First-principles data

When Si-site Sb (Sb_Si) in Cu2MgSiS4 (space group I-42m) (1/4 substitution) is calculated with PBEsol, the calculated largest Eg near the Fermi energy is 0.855 eV and the calculated energy gap between occupied and unoccupied states is 0.000 eV. Measurements on undoped Cu2MgSiS4 (Pmn21) find a band gap of 3.2 eV (powder, UV/Vis/NIR diffuse reflectance).